Computed values

Task: estimate the MACE-MPA-0+D3(BJ) (machine-learned potential) result for wurtzite MgTe [P6₃mc] ((0001) plane strained biaxially by +0.75%).
Answer: atomic volume 33 Å³ per atom
When unstrained MgTe (P63mc) is measured, the volume is 33.00 Å³/atom (diffraction).